[WC] Rb6OTe2 (Fm-3m), fixed Cs6OTe2 cell: theoretical Eg (direct) = 1.166 eV
[HSE06] LaSeF (R-3m), fixed LaSF cell: theoretical Eg (direct) = 3.598 eV; vs experiment: unstrained LaSeF (P4/nmm): band gap = 2.3 eV (powder, diffuse reflectance)